Computed values

NbIrGe (P-6m2) by mBEEF => cell volume per atom 14.9 Å3/atom [lab value: NbIrGe (Pnma): volume = 15.52 Å³/atom (diffraction)]
V2IrC (R3m), -0.5% strain applied along the [11-20] axis by PBEsol (remark: without LO-TO splitting) => top zone-centre optical mode 760 1/cm
ZrPd2Mg (Fm-3m) by HSE06 (remark: without LO-TO splitting) => top zone-centre optical mode 261 1/cm
SiSSe (C2/m), at 3 gigapascals by HSE06+D3 => calculated bandgap 2.83 eV
BaLaZn2Si2 (P-3m1) by AM05 => density of states within about 0.2 eV of the Fermi energy 0.615 states/eV per atom
NaScAs2O7 (C2) by r2SCAN => calculated minimum direct band gap 4.666 eV
Ni5Ge (Cmmm) by SevenNet-l3i5 (machine-learned potential) => VRH shear modulus G 66.57 GPa, VRH-averaged elastic modulus E 179.3 GPa, Poisson's ratio (Hill) 0.347, polycrystalline longitudinal elastic wave velocity vl 5.595 km/s, polycrystalline shear wave velocity 2.709 km/s, θD from elastic constants 405.5 K
Ba8SbP3 (Amm2) by TM => calculated bandgap 0.00 eV
RuCu2Al (Pmmm) by PBEsol (remark: without LO-TO splitting) => top zone-centre optical mode 375 1/cm
HfSnS2Te2 (P3m1), +2% strain applied along the [11-20] axis by r2SCAN+D3(BJ) => frequency of the lowest Γ-point optical mode (negative values denote imaginary frequencies) 15.75 1/cm
SnGeO2 (P4mm), (001) in-plane biaxial strain of -4.5%, no out-of-plane cell relaxation by rVV10 => calculated bandgap 0.20 eV
Be2SnGeP2As2 (C2) by HSE03 => hole effective mass (harmonic mean over directions) 0.211 m_0, VRH shear modulus G 56.65 GPa, VRH-averaged elastic modulus E 137.0 GPa, highest Gamma-point phonon wavenumber of the calculated cell 578.2 1/cm, energy of mixing ΔE_mix (reference states: BeSnPAs and BeGePAs, both in space group I212121) 10.88 meV atom⁻¹, Poisson's ratio (Hill) 0.209
Ba2LaS3 (P-3m1) by HSE06 => bulk modulus B 56 GPa
In2GaAlSe4 (C2), +1.5% biaxial strain in the (001) plane by PBEsol => frequency of the lowest Γ-point optical mode (negative values denote imaginary frequencies) 28.81 1/cm, mean high-frequency relative permittivity 10.60, polarization-averaged long-wavelength refractive index 3.255
Cu3Sn2Pb (R32), lattice fixed to that of Ir3Sn2Pb by HSE12 (remark: doubtful) => density of states within about 0.4 eV of the Fermi energy 0.284 states/eV per atom
Al2ZrO5 (Cmcm), -1% isotropic strain within the (001) plane by HSE06 => calculated minimum direct band gap 6.660 eV
stannite copper manganese tin selenide, +1% isotropic strain within the (001) plane by PBEsol => magnetic moment 0.59 μB per atom
Hg3STe2 (Imm2), lattice fixed to that of Cd3STe2 by PET-OMAD-S (machine-learned potential) (remark: without LO-TO splitting) => top zone-centre optical mode 251 1/cm
Mo2InC (P-6m2) by r2SCAN => ρλ figure of merit for basal-plane transport 9.585 10⁻¹⁶ Ω m², ρ0λ along c 17.48 10⁻¹⁶ Ω m²
LiNbPtZn (F-43m) by LDA => cell volume per atom 13.9 Å3/atom
SrPdAg4 (P-6m2) by HSE06 (remark: without LO-TO splitting) => top zone-centre optical mode 194 1/cm
SrPtGaSn2 (Fmm2) by HSE06 => density of states within about 0.4 eV of the Fermi energy 0.290 states/eV per atom, highest Gamma-point phonon wavenumber of the calculated cell 213.9 1/cm
Sc2AuAg3 (P4mm) by PET-OMat-S (machine-learned potential) => formation energy -0.46 eV/atom
LiAgPb2Br6 (R3), lattice fixed to that of LiAgPb2Cl6 by r2SCAN => ε(0) 13.2